{"formula": "MoP", "sg": "P-6m2", "case": "-1% biaxial strain in the (11-20) plane", "measured": "unstrained MoP (P-6m2): volume = 14.35 Å³/atom (diffraction)", "xc": "MS1", "volume [Å³/atom]": 14}
{"formula": "ordered In0.5Ga0.5As0.5Sb0.5", "sg": "P3m1", "xc": "SevenNet-l3i5 (machine-learned potential)", "volume [Å³/atom]": 30}